{"compound": "tetragonal NaK2F3", "space_group": "I4/mmm, No. 139", "method": "PET-MAD-S 1.6 (machine-learned potential)", "B_0 [GPa]": 37}
{"compound": "MnGe", "space_group": "P6/mmm", "method": "DFT-r2SCAN", "V/N [Å³ per atom]": 15.2}
{"compound": "MgTe", "space_group": "P42/mnm", "system": "at 2 GPa", "expt.": "MgTe (P63mc) at ambient pressure: volume 32.42 Å³/atom (diffraction)", "method": "PET-OMat-S (machine-learned potential)", "V/N [Å³ per atom]": 33.9}
{"compound": "tetragonal W2GaP", "space_group": "P4mm, No. 99", "method": "DFT-r2SCAN", "D(E) averaged from about 0.2 eV below to about 0.2 eV above E_F [states/eV per atom]": 0.245, "avg. Fermi velocity v_F [10⁵ m/s]": 3.936}
{"compound": "hexagonal TiRu6P4", "space_group": "P-6m2, No. 187", "method": "MS-B86bl", "E_form [eV per atom]": -0.62}
{"compound": "rock-salt NaCl", "space_group": "Fm-3m", "expt.": "band gap 8.75 eV (at an uncertain temperature)", "method": "MS2", "theoretical direct band gap [eV]": 5.871}
{"compound": "Mn6SSe2Te3", "space_group": "Pm", "method": "DFT-HSE06", "remark": "not the ground state", "theoretical band gap [eV]": 1.48}
{"compound": "tetragonal CuAgZnGeS4", "space_group": "I-4, No. 82", "system": "[110], [001] shear strain component = +2.25%", "method": "PET-OMAD-S (machine-learned potential)", "frequency of the lowest Γ-point optical mode (negative values denote imaginary frequencies) [1/cm]": 59.77}